Computed values

orthorhombic Mn$_{2}$PdPt in Pmmm, No. 47 was studied in r2SCAN meta-GGA, where its density equals 11.63 g/cm³, its energy above competing phases equals -9 meV/atom, its cohesive energy equals 4.72 eV/atom and its states at Fermi level equals 0.10 per eV per atom.
Within HSE06 hybrid DFT, orthorhombic CsLiCd$_{2}$S$_{3}$ in Pmm2, No. 25 is found to have a net magnetic moment of 0.0 μB per atom.
Within r2SCAN meta-GGA, Cs2KOsO6 in Fmm2 is found to have a formation energy of -1.4 eV per atom.
Experiment gives CaIr2P2 (P3221) a volume of 17.74 Å³/atom (diffraction). Within DFT (PBE), trigonal CaIr$_{2}$P$_{2}$ in P3$_{2}$21, No. 154 is found to have a volume of 18 Å³ per atom.
Within DFT (PBE), rhombohedral LaYN$_{2}$ in R$\bar{3}$m, No. 166 is found to have a volume of 17 Å³ per atom.
Cs3Sc4S8 in R-3m was studied in r2SCAN meta-GGA, where its density equals 3.42 g/cm³, its energy above competing phases equals 36 meV/atom, its cohesive energy equals 4.70 eV/atom and its states at Fermi level equals 0.42 per eV per atom.
hexagonal ScMgTl in P6$_{3}$/mmc, No. 194 was studied in r2SCAN meta-GGA, where its shear modulus equals 41 GPa and its Young's modulus equals 101 GPa.
cubic FeCl$_{3}$ in Im$\bar{3}$, No. 204 was studied in r2SCAN+U+rVV10, where its lead of parallel spins over the best other order equals -158 meV per magnetic atom.